GeS2 in No. 205 by DFT (LDA) → volume per atom 18 Å³/atom; vs experimental value: GeS2 (I-42d): volume = 22.88 Å³/atom (diffraction)
Y6Fe4AgAu in No. 139 by DFT-HSE06 (remark: doubtful: it relaxed to a cell whose proportions differ from the given one's by over 8%) → calculated band gap 0.0 eV